DFT results

Q: What does PBEsol give for rhombohedral F2INa (R-3m)?
A: The softest optical mode frequency at q = 0 (negative if unstable) is -71.31 cm⁻¹.

Task: estimate the PBEsol result for tetragonal BaPd2Sb2 (P4/mmm).
Answer: softest optical mode frequency at q = 0 (negative if unstable) 49.44 cm⁻¹

Task: estimate the MACE-MPA-0 (machine-learned potential) result for trigonal As2GaIn2Sb (P-3m1) (-1.6% biaxial strain in the (0001) plane).
Answer: softest optical mode frequency at q = 0 (negative if unstable) 52.37 cm⁻¹

Task: estimate the Tersoff (force field) result for GeSi2 (P-3m1) (-2% biaxial strain in the (0001) plane).
Answer: softest optical mode frequency at q = 0 (negative if unstable) 116.9 cm⁻¹

Task: estimate the SevenNet-0 (machine-learned potential) result for tetragonal NbO6Pb2Zr (P4mm).
Answer: softest optical mode frequency at q = 0 (negative if unstable) -25.53 cm⁻¹

Task: estimate the PBE result for K2IBr (P4/mmm).
Answer: softest optical mode frequency at q = 0 (negative if unstable) 26.60 cm⁻¹

Task: estimate the PBEsol result for ZnSiN2 (P3m1) (-0.8% uniaxial strain along [1-100]).
Answer: softest optical mode frequency at q = 0 (negative if unstable) 161.1 cm⁻¹

Q: What does PET-OMat-S (machine-learned potential) give for an atomically thin sheet of GaInSSe?
A: The softest optical mode frequency at q = 0 (negative if unstable) is 42.30 cm⁻¹.

Q: What does SevenNet-0 (machine-learned potential) give for tetragonal HfO4Ti (P-4m2) (on the lattice of HfSnO4)?
A: The softest optical mode frequency at q = 0 (negative if unstable) is -123.5 cm⁻¹.

Q: What does revPBE+D3(BJ) give for PbGeAs2 (R3m)?
A: The softest optical mode frequency at q = 0 (negative if unstable) is 31.03 cm⁻¹.

Q: What does PET-OMat-S (machine-learned potential) give for CaCdSn2 (P4/mmm)?
A: The softest optical mode frequency at q = 0 (negative if unstable) is 47.66 cm⁻¹.

Experiment gives unstrained Si3N4 (P63/m) an electronic permittivity of 4. Experiment gives unstrained Si3N4 (amorphous) a refractive index of 2 (transparent range).
Task: estimate the PBE result for Si3N4 (Fd-3m) (on the lattice of Ge3N4).
Answer: softest optical mode frequency at q = 0 (negative if unstable) 221.1 cm⁻¹, relative permittivity ε_r (electronic contribution, averaged over directions) 6.271, mean long-wavelength refractive index 2.504 and extraordinary minus ordinary refractive index 0.000

Q: What does LDA give for Li2TaSbO6 (R3)?
A: The softest optical mode frequency at q = 0 (negative if unstable) is 173.9 cm⁻¹.

Task: estimate the PBE+D3(BJ) result for trigonal PtS2 (P-3m1) (+3% uniaxial strain along [1-100]) (remark: doubtful: differences from other cells or methods may come from unequal k-meshes, smearings or other settings).
Answer: softest optical mode frequency at q = 0 (negative if unstable) 280.6 cm⁻¹

Q: What does rSCAN give for orthorhombic GeSi (Pmma) (-1% biaxial strain in the (010) plane)?
A: The softest optical mode frequency at q = 0 (negative if unstable) is 106.2 cm⁻¹.

Q: What does PBE give for orthorhombic AsNb2P (Imm2) (+0.5% uniaxial strain along [100])?
A: The softest optical mode frequency at q = 0 (negative if unstable) is 153.7 cm⁻¹.

Task: estimate the PET-MAD-S 1.6 (machine-learned potential) result for Mg2BVO6 (R3).
Answer: softest optical mode frequency at q = 0 (negative if unstable) 211.7 cm⁻¹

Task: estimate the PBEsol result for Tl3AsS3 (R3m).
Answer: softest optical mode frequency at q = 0 (negative if unstable) 23.91 cm⁻¹

Q: What does SevenNet-0 (machine-learned potential) give for WMo (Cmme) (+0.8% biaxial strain in the (001) plane)?
A: The softest optical mode frequency at q = 0 (negative if unstable) is 59.96 cm⁻¹.

Q: What does r2SCAN give for cubic CoSSb (P2_13) (-2.4% biaxial strain in the (001) plane)?
A: The softest optical mode frequency at q = 0 (negative if unstable) is 122.7 cm⁻¹.

Task: estimate the PET-OMAD-S (machine-learned potential) result for Hf2Rh3Zn3 (P4mm).
Answer: softest optical mode frequency at q = 0 (negative if unstable) 89.97 cm⁻¹

Task: estimate the PET-MAD-S 1.6 (machine-learned potential) result for orthorhombic Ru3Ti (Immm).
Answer: softest optical mode frequency at q = 0 (negative if unstable) -79.64 cm⁻¹

Q: What does SevenNet-l3i5 (machine-learned potential) give for RbKMg2F6 (P4/mmm)?
A: The softest optical mode frequency at q = 0 (negative if unstable) is 101.4 cm⁻¹.

Task: estimate the GFN1-xTB (tight binding) result for GeSi5 (Imm2) (+3% uniaxial strain along [001]).
Answer: softest optical mode frequency at q = 0 (negative if unstable) 101.6 cm⁻¹